Within r²SCAN+D3, SrGa₂O₄ in P2₁/c is found to have a static permittivity of 9.7. As measured, it has a static permittivity of 9.2 (ceramic, microwave frequency, sintered at 1275 C). perovskite SrGeO₃ was studied in revPBE+D3, where its static permittivity equals 24.1. When SrGeO3 (Pm-3m) is measured, the static permittivity is 100 (perovskite, approximate, powdered compact, capacitance at 100 kHz, decompressed high-pressure phase, far-IR reflectivity and capacitance). magnesite (MgCO₃) in R-3c was studied in B3LYP, where its static permittivity equals 6.9. In experiments on it, the static permittivity is 8.1 (291 K, at 0.2 MHz). spinel CdCr2Se4 in Fd-3m was studied in revPBE, where its static permittivity equals 15.2. Experiment gives it a static permittivity of 10.27 (spinel, 79 K). Within r²SCANh, antifluorite Mg₂Si is found to have a static permittivity of 19.0. When it is measured, the static permittivity is 18.8. Within r2SCAN, double perovskite Sr₂YTaO₆ is found to have a static permittivity of 25.7. Measurements on Sr(Y0.5Ta0.5)O3 (alloy, perovskite) find a static permittivity of 28 (ceramic, microwave frequency). GdAlO₃ perovskite was studied in RPBE, where its static permittivity equals 22.8. In the lab, it shows a static permittivity of 14.7 (orthorhombic perovskite, ceramic, 298 K, microwave (X-band), sintered up to 97% dense, post-resonator method). Bi2ZnB2O7 in Pba2 was studied in r²SCAN+rVV10, where its static permittivity equals 19.0. Measurements on it find a static permittivity of 36.8 (orthorhombic, single crystal, 298 K, component eps11, constant stress). Within BLYP, CaGa₂O₄ in Pna2₁ is found to have a static permittivity of 11.8. As measured, CaGa2O4 (phase not stated) has a static permittivity of 10.6 (ceramic, microwave frequency, sintered at 1275 C). rock-salt SrO in Fm-3m was studied in BLYP, where its static permittivity equals 21.1. As measured, it has a static permittivity of 13.3 (273 K, at 2 MHz). double perovskite Ca₂AlTaO₆ was studied in r²SCANh, where its static permittivity equals 20.8. Experimentally, Ca(Al0.5Ta0.5)O3 (alloy, perovskite, P21/c) has a static permittivity of 20 (ceramic, microwave frequency). defect stannite HgIn₂Te₄ was studied in PBE0, where its static permittivity equals 13.0. Experiment gives HgIn2Te4 (I-42m) a static permittivity of 11.06 (defect stannite, single crystal, in the basal plane, 300 K, infrared reflectivity). Cs₂W₃O₉(TeO₃) in P6₃ was studied in r²SCAN+D4, where its static permittivity equals 21.1. Within r²SCAN+D3, NaI in Fm-3m is found to have a static permittivity of 6.5. Measurements on NaI (Fm-3m) find a static permittivity of 7.28 (293 K). chalcopyrite CdGeP₂ in I-42d was studied in r²SCANh, where its static permittivity equals 12.3. As measured, it has a static permittivity of 12.02 (chalcopyrite). Within revPBE, NaBa₄Sb₃O₁₂ in Im-3m is found to have a static permittivity of 41.3. In experiments on it, the static permittivity is 14.8 (cubic, at 1 MHz). NbSbO₄ in Pna2₁ was studied in r2SCAN, where its static permittivity equals 65.0. Within HSE06, LaPO4 in P21/c is found to have a static permittivity of 12.0. Measurements on it find a static permittivity of 11.1 (ceramic, at microwave frequency). zinc-blende AgI was studied in r²SCANh, where its static permittivity equals 6.3. Measurements on it find a static permittivity of 7 (zinc blende). scheelite-type PbWO₄ was studied in r²SCAN+D3 (remark: D3 may have made this false), where its static permittivity equals 21.6. In the lab, PbWO4 (I41/a) shows a static permittivity of 21.4 (ceramic, microwave frequency). Within PBE+D3, beryllonite (NaBePO₄) is found to have a static permittivity of 6.5. zinc-blende GaP in F-43m was studied in HSE06, where its static permittivity equals 11.0. In the lab, it shows a static permittivity of 11.1 (zincblende, 298 K). rock-salt RbBr in Fm-3m was studied in LDA, where its static permittivity equals 4.8. Experimentally, it has a static permittivity of 4.9. BaSm2ZnO5 in Pnma was studied in LDA, where its static permittivity equals 21.7. When it is measured, the static permittivity is 18.5 (ceramic, microwave frequency (GHz)).